Computed values

Calculations on Ag2Pd(SO4)2 [P-1] with r²SCAN yield an ε(0) of 6.7.

In the lab, YF3 (Pnma) shows a static permittivity of 9.723 (along b, 295 K, polarized infrared reflectance). Calculations on yttrium trifluoride (YF3) [P-3c1, #165] with r²SCAN yield an ε(0) of 13.8.

With r2SCAN and r2SCAN+rVV10, we obtain for Ga2TeSeS [Cc] an ε(0) of 10.7.

Calculations on CdPbOCl2 [P21/c, #14] with r²SCAN yield an ε(0) of 13.5.

With r²SCAN, we obtain for Zn2BaSi2O7 [Cmcm, #63] an ε(0) of 8.9.

With r2SCAN+U and PBEsol+U, we obtain for Mn2CoBa3O9 [C2/m, #12] an ε(0) of 21.0.

Calculations on NaP4N7 [C2/c, #15] with r²SCAN yield an ε(0) of 8.4.

Calculations on Bi2GeO5 [Cmc21, #36] with r²SCAN yield an ε(0) of 32.6.

Calculations on C6H6AgClO4 [Cmcm, #63] with r2SCAN and r2SCAN+rVV10 yield an ε(0) of 5.4.

Calculations on ordered Sr3Sb0.5P1.5 [P21/m, #11] with r2SCAN and r2SCAN+rVV10 yield an ε(0) of 13.2.

Calculations on CuBa2TeO6 [P-1, #2] with r2SCAN and HSE06 yield an ε(0) of 15.7.

With r²SCAN, we obtain for WBa2O3F4 [Cc, #9] an ε(0) of 14.3.